KFe2S6 (space group #227) | PW91 (remark: not the ground state; doubtful: it includes the strain energy of another functional's geometry) | enthalpy of formation -0.2 eV per atom
NbW (space group Cmmm), +1.5% uniaxial strain along [010] | optB88-vdW | calculated E_gap 0.0 eV
YSc3InN5 (space group #107) | AM05 (remark: doubtful: the gap is so narrow that the bands may be crossed or inverted) | calculated E_gap 0.1 eV
CeRhIn5 (space group #123), biaxially strained by -3.6% in the (001) plane | PBE | spin polarization near E_F 48.48 % | highest spin moment of any atom 0.683 μB | strain-induced change in total energy 27.20 meV per atom | direction-averaged in-plane stress σ_ip (positive for tension) -5.198 GPa; vs experimental value: unstrained CeRhIn5 (tetragonal HoCoGa5-type, P4/mmm): ordered moment 0.59 μB (single crystal, for Ce, neutron diffraction refinement)
NaNbO3 (space group #160) | PBE (remark: doubtful) | reciprocal of the direction-averaged inverse hole effective mass 1.710 m_0
NiBi2HfO6 (space group #146) | MACE-MPA-0 (machine-learned potential) | softest optical mode frequency at q = 0 (negative if unstable) 75.82 1/cm
Zr2Ta3N5 (space group #139) | PET-OMat-S (machine-learned potential) | volume 11 Å³/atom
KIn2Ga (space group #216) | PET-MAD-S 1.6 (machine-learned potential) | enthalpy of formation 0.0 eV per atom
ordered In0.75Ga0.25P (space group #25) | PBEsol | bulk modulus B 70 GPa
Fe4SbP (space group P4mm) | PBE | enthalpy of formation -0.1 eV per atom
MgCdZn2O4 (space group #8), biaxially strained by +2% in the (001) plane | MACE-MPA-0 (machine-learned potential) | volume 14 Å³/atom
GeSiN2O (space group Cm) | PET-MAD-S 1.6+D3(BJ) (machine-learned potential) | volume 13 Å³/atom
InPS4 (space group #82) | GLLB-SC | calculated E_g^dir 4.128 eV; vs experimental value: band gap 3.44 eV
Si8CGe7 (space group #5), biaxially strained by +1.5% in the (001) plane | GFN1-xTB (tight binding) (remark: doubtful) | effective mass of electrons 0.31 m_0
B2NP (space group R3m), +1% biaxial strain in the (0001) plane | PET-MAD-S 1.6 (machine-learned potential) (remark: without LO-TO splitting) | top zone-centre optical mode 1006 1/cm
ordered In0.5Al0.5P (space group #156) | GFN1-xTB (tight binding) | volume 24 Å³/atom
L10 PdAu | EAM (force field) | volume 16 Å³/atom
Fe8Co5Pd3 (space group #35), biaxially strained by -3% in the (001) plane | PBE | N(E) within ~0.4 eV of E_F 0.839 states/eV per atom | spin polarization near E_F -56.73 % | highest spin moment of any atom 2.821 μB | strain-induced change in total energy 20.14 meV per atom | direction-averaged in-plane stress σ_ip (positive for tension) -8.346 GPa
LiCoAl2 (space group #225) | r²SCAN (remark: without LO-TO splitting) | top zone-centre optical mode 504 1/cm
Ga2AlP3 (space group #8) | PBEsol | calculated E_gap 1.5 eV
pyrochlore Lu2Zr2O7 (space group #227) | HSE06 | calculated E_g^dir 3.907 eV
VFeBi (space group #216) | r²SCAN | lattice parameter along the a axis 5.891 Å | density 10.26 g cm⁻³ | nearest-neighbor distance averaged over all atoms 2.551 Å
CuFeBr4 (space group #65) | PBE | N(E) within ~0.2 eV of E_F 0.744 states/eV per atom | spin polarization near E_F -14.23 % | highest spin moment of any atom 3.526 μB
LaAgO2 (space group #166), at a pressure of 10 GPa | HSE06+D3(BJ) | calculated E_gap 4.1 eV
W2Mo (space group Fmmm), +0.75% uniaxial strain along [010] | PET-MAD-S 1.6 (machine-learned potential) | strain-induced change in total energy 0.834 meV per atom | uniaxial tensile stress (negative in compression) 2.232 GPa
CaGa2Si2O8 (space group #165) | PBE | effective mass of electrons 0.45 m_0
ordered Ge0.5Sn0.5O (space group #129), at a pressure of 8 GPa | rev-vdW-DF2 | volume 14 Å³/atom
Pb2SiSe4 (space group #14), biaxially strained by +1.5% in the (001) plane | PET-OMAD-S (machine-learned potential) | volume 28 Å³/atom; vs experimental value: unstrained Pb2SiSe4 (P21/c): volume 27.97 Å³/atom (diffraction)
Co4Al3B2 (space group #123) | PBE | volume 10 Å³/atom
AlGa2As3 (space group #156) | HSE06@PBE | calculated E_gap 1.5 eV
YSi2TaO8 (space group #82) | MACE-MPA-0 (machine-learned potential) | bulk modulus B 202 GPa
TaVSe5 (space group #107), at a pressure of 1 GPa | PBE (remark: doubtful) | highest spin moment of any atom 0.000 μB